Simulation summary

We ran DFT-HSE06 on iron(III) arsenate (space group Cmmm) and found that its largest local moment is 4.01 μB, its μ$_{0M}$ is 0.00 T and its energy gain of the FM state over the most stable alternative spin configuration is -6 meV per magnetic atom. Experimentally, FeAsO4 (P21/c) has an ordered moment of 4.01 μB (for Fe, 4.2 K, time-of-flight neutron powder diffraction).